With DFT (r2SCAN), we obtain for vanadium cobalt boride (VCo2B4) (Immm) a K0 of 311 GPa.
With DFT (r2SCAN), we obtain for calcium scandium chromium oxide (Ca3ScCrO6) (R-3c) a K0 of 132 GPa.
With DFT (r2SCAN), we obtain for intermetallic Pr2CuGa7 (P4mm) a formation energy from the elements of -0.55 eV/atom.
With DFT (r2SCAN), we obtain for a (041) slab of intermetallic LaMg4Al2 (Cmmm) a WF of 3.63 eV.
With DFT (r2SCAN), we obtain for Ni4Al (P4/mmm) an average volume per atom of 10.9 A^3/atom.
With DFT (r2SCAN), we obtain for strontium manganese arsenide (Sr2MnAs2) (Cmc21) a magnetization M of 0.00 μB per atom.
With RPBE, we obtain for gold silicide (AuSi) (Cmcm) (compare: mixture) a GGA-RPBE atomic volume of 23.71 A^3/atom and a RPBE formation energy of -0.087 eV/atom.
With DFT (PBEsol), we obtain for titanium zinc nitride (Ti2ZnN) (P63/mmc) an average volume per atom of 12.8 A^3/atom.
With RPA, on RPBE's structures, we obtain for a (0001) slab of hcp titanium (sites: 2) a ΔE_ads of CO at the RPA level of -3.07 eV.
With r2SCAN+rVV10, we obtain for lithium copper silver germanide (Li4CuAgGe2) (R-3m) a calculated electronic band gap of 0.00 eV.
Calculations on V5GeSi2 (I4/mcm) with DFT (r2SCAN) yield a formation energy from the elements of -0.53 eV/atom.
With r2SCAN+rVV10, we obtain for a (11-23) slab of neodymium silver telluride (NdAg3Te3) (R-3) (remark: 4f levels left out) an E_vac − E_VBM of 5.03 eV.
With RPBE, we obtain for intermetallic TaNb7 (I4/mmm) an energy of hydrogen adsorption with the revised Perdew–Burke–Ernzerhof (RPBE) functional of -0.80 eV, an energy of chlorine adsorption with the revised Perdew–Burke–Ernzerhof (RPBE) functional of -2.12 eV and a hydrogen adsorption energy minus chlorine adsorption energy calculated with the RPBE functional of 1.32 eV.
With DFT (r2SCAN), we obtain for the (010) surface of Fe3Al3Si2 (P-1) a surface energy γ of 1.78 J/m2.
Calculations on indium tin antimonide (InSn2Sb) (I-42d) with r2SCAN+rVV10 yield an average volume per atom of 35.2 A^3/atom.
Calculations on the (110) surface of Ti2MoCu (Fm-3m) (slab: large) with the study of adsorption in BEEF-vdW (on RPBE's structures) yield a BEEF-vdW ensemble standard deviation of the CO adsorption energy of 0.20 eV.
Calculations on Hg7Cd8RuSe8S8 (P1) with r2SCAN+rVV10 yield a shear modulus of 14 GPa and a modulus of elasticity in tension of 38 GPa.
With DFT (r2SCAN), we obtain for a neutral O monovacancy in Hf15SiO32 (P1) (O-rich) an E_form of 6.18 eV.
In experiments on FeVO4 (Cmcm), the volume is 11.86 Å³/atom (diffraction). With DFT (r2SCAN), we obtain for FeVO4 (Cmcm) an average volume per atom of 11.8 A^3/atom.
Calculations on intermetallic NiCu2Zn (P4/mmm) with OFR2 yield a magnetization M of 0.00 μB per atom.
Calculations on strontium calcium nickel oxide (Sr23CaNi24O72) (Cm) with r2SCAN+U yield a formation energy from the elements of -1.87 eV/atom.
Calculations on a (11-20) slab of intermetallic Sc4TlAl (P-6m2) with DFT (r2SCAN) yield a surface energy γ of 1.19 J/m2.
Calculations on a (110) slab of calcium titanium oxide (Ca2TiO4) (I4/mmm) with DFT (r2SCAN) yield an E_vac − E_VBM of 6.04 eV.
With r2SCAN+rVV10, we obtain for indium gallium tin oxide (InGaSnO5) (P2/m) a shear modulus of 64 GPa and a modulus of elasticity in tension of 169 GPa.